DFT results

Q: What does GGA-PBE give for rhombohedral NaAlPCl<sub>7</sub> [No. 146]?
A: The volume is 34.9 Å3/atom.

Task: estimate the GGA-PBE result for SrIrSi3 [I4mm].
Answer: formation energy from the elements -0.61 eV/atom

In experiments on MnTe (Fm-3m), the volume is 26.73 Å³/atom (diffraction).
Task: estimate the r²SCAN+rVV10 result for NaCl-type MnTe.
Answer: volume 24.3 Å3/atom

Task: estimate the spin-polarised G0W0 from HSE06 result for tetragonal KCrSe [No. 129] (start: HSE06).
Answer: onset of empty d states above E<sub>C</sub> in HSE06-based G0W0 3.03 eV

Task: estimate the G0W0 with spin-orbit coupling result for cubic KAuF<sub>4</sub> [No. 221].
Answer: calculated band-gap energy 7.60 eV

Task: estimate the r²SCAN+U result for monoclinic MnFeO<sub>3</sub>(OH) [No. 4].
Answer: volumetric mass density 4.80 g/cm^3 and energy relative to competing phases 57 meV atom⁻¹

Task: estimate the r²SCAN result for cubic CaVO<sub>2</sub> [No. 227].
Answer: volumetric mass density 4.45 g/cm^3, energy relative to competing phases 32 meV atom⁻¹ and cohesive energy 5.82 eV/atom

Task: estimate the r²SCAN+rVV10 result for trigonal HfAsPS<sub>2</sub> [No. 156].
Answer: formation energy from the elements -1.04 eV/atom

Task: estimate the r²SCAN+U result for PbNi2F6 [P42/mnm].
Answer: magnetic moment per atom 0.00 μB per atom

Task: estimate the r²SCAN result for rhombohedral Ta<sub>3</sub>WMoC<sub>4</sub> [No. 160] (NSP calculation).
Answer: B<sub>0</sub> 327 GPa

Q: What does r²SCAN+U give for rhombohedral Al<sub>3</sub>CrO<sub>6</sub> [No. 167]?
A: The magnetic moment per atom is 0.00 μB per atom.

Q: What does r²SCAN give for Sr6Au2N3Cl [P-3m1]?
A: The volumetric mass density is 5.79 g/cm^3, the energy relative to competing phases is 5 meV atom⁻¹ and the cohesive energy is 3.83 eV/atom.

Task: estimate the HSE result for orthorhombic Rb<sub>2</sub>PtO<sub>2</sub> [No. 71].
Answer: calculated smallest direct gap 3.38 eV, volumetric mass density 7.22 g/cm^3 and energy relative to competing phases 30 meV atom⁻¹

Q: What does r²SCAN give for orthorhombic EuPdAl<sub>4</sub> [No. 63]?
A: The volumetric mass density is 5.37 g/cm^3, the cohesive energy is 4.01 eV/atom and the density of states at the Fermi energy is 0.337 per eV per atom.

Task: estimate the r²SCAN+rVV10 result for tetragonal BaLa<sub>2</sub>W<sub>2</sub>O<sub>3</sub>N<sub>4</sub> [No. 139].
Answer: volumetric mass density 8.92 g/cm^3, energy relative to competing phases 42 meV atom⁻¹, cohesive energy 6.64 eV/atom and density of states at the Fermi energy 0.13 per eV per atom

Q: What does r²SCAN give for Ti2Ge3O10 [P1]?
A: The volumetric mass density is 5.37 g/cm^3 and the cohesive energy is 5.69 eV/atom.

Q: What does r²SCAN give for LaPtGa4 [Cmcm] (no spin)?
A: The shear modulus μ is 46.6 GPa and the elastic modulus (E) is 119 GPa.

Task: estimate the HSE result for monoclinic Na<sub>3</sub>Cu<sub>2</sub>SbO<sub>6</sub> [No. 12].
Answer: calculated band-gap energy 3.89 eV

Q: What does GGA-PBE give for Mg2SnTe4 [I-4]?
A: The volume is 36.1 Å3/atom.

Task: estimate the GGA-PBE result for PbSb2O6-type CaSb<sub>2</sub>O<sub>6</sub> [No. 162].
Answer: magnetic moment per atom 0.00 μB per atom

Q: What does PBEsol, at 300 K with vibrations give for tetragonal Pr<sub>3</sub>Ta<sub>2</sub>N<sub>6</sub> [No. 139]?
A: The vibrationally corrected PBEsol equilibrium volume at 300 K is 14.78 Å3/atom.

Task: estimate the r²SCAN+U result for monoclinic CoMnO<sub>3</sub>(OH) [No. 4].
Answer: shear modulus μ 144 GPa and elastic modulus (E) 350 GPa

Q: What does r²SCAN give for tetragonal GdTaRu<sub>4</sub>Si<sub>3</sub> [No. 129]?
A: The shear modulus μ is 104 GPa and the elastic modulus (E) is 265 GPa.

Task: estimate the rev-vdW-DF2 result for triclinic C<sub>4</sub>H<sub>2</sub>S<sub>4</sub> [No. 1].
Answer: volume 15.9 Å3/atom

Q: What does r²SCAN give for perovskite MnVO<sub>3</sub>?
A: The calculated smallest direct gap is 1.07 eV.

Task: estimate the r²SCAN+U result for monoclinic CrO [No. 12].
Answer: formation energy from the elements -1.74 eV/atom

Task: estimate the GGA-PBE result for tetragonal CaW<sub>7</sub>Ir<sub>2</sub> [No. 123].
Answer: magnetic moment per atom 0.00 μB per atom

Task: estimate the r²SCAN result for orthorhombic TbPd2Cd4 [Fmmm].
Answer: formation energy from the elements -0.43 eV/atom

Task: estimate the r²SCAN result for rhombohedral Sc<sub>2</sub>O [No. 166].
Answer: volume 15.6 Å3/atom

Q: What does r²SCAN give for tetragonal YUSe<sub>5</sub> [No. 105]?
A: The volumetric mass density is 7.45 g/cm^3, the energy relative to competing phases is 66 meV atom⁻¹, the cohesive energy is 4.61 eV/atom and the density of states at the Fermi energy is 0.21 per eV per atom.

Q: What does r²SCAN give for orthorhombic ScCrB<sub>3</sub> [No. 63] (NSP calculation)?
A: The shear modulus μ is 209 GPa and the elastic modulus (E) is 483 GPa.

Task: estimate the r²SCAN+rVV10 result for Nb2O2N [P-3m1].
Answer: formation energy from the elements -2.05 eV/atom